First-principles data

Task: estimate the RPBE result for rock-salt BaO (space group Fm-3m) (remark: without LO-TO splitting).
Answer: maximum zone-center phonon frequency (no LO-TO splitting) 48 cm^-1
In the lab, BaO (Fm-3m) shows a highest zone-centre phonon of 146 cm⁻¹ (infrared TO mode).

Task: estimate the r²SCAN0 result for delafossite LaCuO2 (space group R-3m) (remark: without LO-TO splitting).
Answer: maximum zone-center phonon frequency (no LO-TO splitting) 662 cm^-1
Measurements on LaCuO2 (R-3m) find a highest zone-centre phonon of 652 cm⁻¹ (3-layer polytype, powder, Raman).